triclinic YAlBr6 (P-1, no. 2) by r2SCAN+U ΔSCF, scaled to measurement -> position of the lowest-energy 4f-5d absorption band of trivalent cerium 3.42 eV, Eem(Ce³⁺, 5d → 4f) 2.81 eV
monoclinic Ca2Gd4Al7Si3O23N (C2, no. 5) by PBEsol ΔSCF, scaled to measurement -> position of the lowest-energy 4f-5d absorption band of trivalent cerium 2.21 eV, Eem(Ce³⁺, 5d → 4f) 1.92 eV